At the PBEsol level, La₄RhAg₂In in No. 166 shows an atomic volume of 25.8 Å^3/atom. At the HSE06 level, zirconium monoboride in No. 62 shows an atomic volume of 13.4 Å^3/atom. At the rev-vdW-DF2 level, Ta4SeS11 in Pm (-2% biaxial strain in the (010) plane) shows an atomic volume of 18.2 Å^3/atom. According to CHGNet 0.3.0 (machine-learned potential), BaSiV₂O₈ in No. 164 has an atomic volume of 15.2 Å^3/atom. According to PBEsol, Ti₅RuFe₄ in No. 123 (+2.4% axial strain in the [110] direction) has an atomic volume of 12.9 Å^3/atom. At the PBEsol level, Ta₄RhSn in No. 97 shows an atomic volume of 17.9 Å^3/atom. According to SevenNet-l3i5 (machine-learned potential), Sr2Ni6Sn in C2/m (+1% uniaxial strain along [100]) has an atomic volume of 17.0 Å^3/atom. Experimentally, unstrained Nb3Si (Pm-3m) has a volume of 18.79 Å³/atom (diffraction). According to r2SCAN, A15 Nb₃Si ((001) biaxial strain, ε = -2.25%) has an atomic volume of 16.1 Å^3/atom. In the lab, unstrained V3Pt (Pm-3n) shows a volume of 13.95 Å³/atom (diffraction). According to r2SCAN, A15 V3Pt in Pm-3n (+1% biaxial strain in the (001) plane) has an atomic volume of 13.9 Å^3/atom. According to PET-OMat-S (machine-learned potential), Cu₂MnSiSSe₃ in No. 8 has an atomic volume of 21.1 Å^3/atom. When Fe3Pt (Pm-3m) is measured, the volume is 14.49 Å³/atom (diffraction). At the MEAM (force field) level, L12 Fe3Pt in Pm-3m shows an atomic volume of 12.6 Å^3/atom. Measurements on ScTe (P63/mmc) find a volume of 24.71 Å³/atom (293 K, diffraction). According to PBEsol, scandium monotelluride in No. 194 has an atomic volume of 24.4 Å^3/atom.